Within r2SCAN, Ti₂Cu₂Co₂ZnAl [P4̄m2] is found to have a bulk modulus of 171 GPa. Cs₂ThI₆ [Fm3̄m] was studied in MACE-MPA-0 (machine-learned potential), where its bulk modulus equals 6 GPa. Within PET-OMat-S (machine-learned potential), VFeCoPt [Pmmm] (remark: without LO-TO splitting) is found to have a top optical phonon of 238 cm⁻¹. Within rev-vdW-DF2, CdI2-type silicon(IV) sulfide is found to have a volume of 18.2 Å³ per atom. In experiments on SiS2 (I-42d), the volume is 21.34 Å³/atom (diffraction). Within LDA, Pt₃Mg [I4/mmm] (remark: doubtful: it includes the strain energy of another functional's geometry) is found to have an energy of formation of -0.46 eV per atom. In experiments on Pt3Mg (Pm-3m), the formation enthalpy is -178 kJ/mol (at 298 K, by solution calorimetry). Within HSE06+D3, C₁₄H₂₄Si₂ [C2/m] (remark: doubtful) is found to have a mean electron mass of 2.32 electron masses. CuInSi₂O₆ [R3] was studied in PBEsol, where its volume equals 9.8 Å³ per atom. Ru2SiGe [P3m1] was studied in WC (remark: doubtful: it includes the strain energy of another functional's geometry), where its energy of formation equals -0.43 eV per atom. Within SevenNet-0 (machine-learned potential), CuPbF₆ [P3] (remark: doubtful: it relaxed to a cell whose proportions differ from the given one's by over 8%) is found to have a transverse speed of sound in a polycrystal of 1.805 km/s and an elastic Debye temperature of 233.9 K. Ge₃Si₄C₃ [R3m] was studied in PET-MAD-S 1.6 (machine-learned potential) (remark: without LO-TO splitting), where its top optical phonon equals 810 cm⁻¹. Within CHGNet 0.3.0 (machine-learned potential), CdSnS [P3m1] ((0001) biaxial strain, ε = +1.2%) is found to have a volume of 24.6 Å³ per atom. Nb₂SnReSe₈ [Cm] (uniaxially strained by +0.75% along [010]) was studied in r2SCAN+rVV10, where its energy relative to the unstrained cell equals 0.431 meV/atom and its uniaxial stress, positive in tension equals 0.824 GPa.